DFT results

CsNaPH (P3m1, No. 156), under 3 GPa; SG4 (remark: without LO-TO splitting); top zone-centre optical mode: 2159 cm^-1
Sc2NiPtSb2 (P-4m2); r2SCAN meta-GGA; transverse acoustic velocity vT in polycrystalline form: 2.827 km/s; θD^el: 344.1 K
YFe2Ga2C (P4/mmm), +1.5% biaxial strain in the (001) plane; r2SCAN meta-GGA; average volume per atom: 13.7 Å³/atom
ZrFe4Au (F-43m); BEEF-vdW; average volume per atom: 14.2 Å³/atom
CrNb₂CN₂ (Immm, No. 71), under biaxial strain of +1.5% in the (010) plane; DFT (PBEsol); average volume per atom: 10.3 Å³/atom
Cr₄NiGaS₈ (F-43m, No. 216); PET-OMat-S (machine-learned potential); isotropic shear modulus μ (Hill approximation): 46.44 GPa; VRH Young's modulus: 117.1 GPa; elastic modulus C11: 137.2 GPa; elastic modulus C12: 53.95 GPa; elastic modulus C44: 49.96 GPa; Voigt-Reuss-Hill Poisson ratio ν_VRH: 0.261
BaSrAl4O8 (P-31m); rMS-RPBEl; electron effective mass m*: 0.40 m_0
FeCo4Al3 (P4/mmm); r2SCAN meta-GGA; magnetization M: 0.68 Bohr magnetons per atom
ordered In₀.₂Al₀.₈N (I-4, No. 82); PET-OMAD-S (machine-learned potential); average volume per atom: 11.3 Å³/atom
Ni9FeSn2 (Immm); rVV10 (remark: doubtful: it includes the strain energy of another functional's geometry); formation energy from the elements: -0.05 eV atom⁻¹
PrMn₂Ge₂ (I4/mmm, No. 139); PBEsol+U; magnetization M: 1.19 Bohr magnetons per atom [experimental value: saturation moment per atom = 0.78 μB (ThCr2Si2 type, powder, 4.2 K, at 20 kOe, Faraday method)]
TiGa₂Al (I-4m2, No. 119), with the lattice vectors of ZrGa₂Al; HSE03+SOC; computed energy gap: 0.00 eV
K₂ScSbTe₃S (Pm, No. 6), under uniaxial strain of -2.4% in the [001] direction; r²SCAN+D3(BJ)-ATM; ⟨ε∞⟩: 8.406; directionally averaged long-wavelength refractive index: 2.899
Mg₂In₂IBr₃Cl₂ (Fmmm, No. 69); MS2 (remark: doubtful: it includes the strain energy of another functional's geometry); excess enthalpy over a mechanical mixture of P4/mmm MgInBr₂Cl and P4/mmm MgInI₂Cl: 6.853 meV atom⁻¹
LuScCu₂O₂S₂ (P4mm, No. 99); DFT (PBEsol); elastic modulus C44: -1.41 GPa
NiSe (R-3m, No. 166); optB86b-vdW; density of states within about 0.2 eV of the Fermi energy: 0.776 states/eV per atom; ⟨vF⟩: 4.036 10⁵ m/s
MgSe (Pmmn, No. 59); M06-SX; computed Eg (direct): 3.770 eV [experimental value: MgSe (zinc blende, F-43m): band gap = 4.05 eV (300 K)]
BaAg4As2 (R-3m); r2SCAN meta-GGA; lowest ω_opt(Γ) (< 0 if imaginary): 34.32 cm^-1
CuPtB2 (I-4m2), at 4.5 GPa; DFT (PBEsol); density of states within about 0.2 eV of the Fermi energy: 0.268 states/eV per atom; ⟨vF⟩: 7.753 10⁵ m/s
Y₂PdAg (P4/mmm, No. 123); r²SCAN+SOC; density of states within about 0.2 eV of the Fermi energy: 0.721 states/eV per atom
EuCuCoP2 (I-4m2); LDA+U; density of states within about 0.2 eV of the Fermi energy: 0.680 states/eV per atom; spin polarization ratio near the Fermi energy: 6.59 %; highest spin magnetic moment among all atomic sites: 6.654 μ_B
Sc2O3 (R-3); r2SCAN meta-GGA (remark: without LO-TO splitting); top zone-centre optical mode: 656 cm^-1 [experimental value: Sc2O3 (Ia-3): highest zone-centre phonon = 669 cm⁻¹ (powder, Raman)]
Zr₃C (R-3c, No. 167); MACE-MPA-0 (machine-learned potential); average volume per atom: 18.9 Å³/atom
ZrAl₂ (P6/mmm, No. 191), under uniaxial strain of -4.5% in the [1-100] direction; PET-MAD-S 1.6 (machine-learned potential); lowest ω_opt(Γ) (< 0 if imaginary): 135.8 cm^-1
SnTaNbO6 (Cm), +1% biaxial strain in the (001) plane, other dimensions held; r2SCAN meta-GGA; computed energy gap: 2.46 eV
Mg₃Pd₂AuGa₃ (P-62m, No. 189); OFR2; density of states within about 0.2 eV of the Fermi energy: 0.344 states/eV per atom
cubic ZrAl₃; r2SCAN meta-GGA; density of states within about 0.2 eV of the Fermi energy: 0.436 states/eV per atom; ⟨vF⟩: 7.483 10⁵ m/s
ScGeNO2 (Imma); mBJ; harmonic average of the effective mass of holes over crystal directions: 0.899 m_0
ordered BeS₀.₅Se₀.₅ (P-4m2, No. 115), under 4 GPa; HSE06 hybrid DFT; computed Eg (direct): 3.527 eV
KCsLiVTe₄ (I-4, No. 82); r2SCAN meta-GGA (remark: without LO-TO splitting); top zone-centre optical mode: 311 cm^-1
RbBiTe2 (R-3m); B3LYP; computed energy gap: 2.04 eV
CsPbSb (P6₃mc, No. 186); r2SCAN meta-GGA; average volume per atom: 43.8 Å³/atom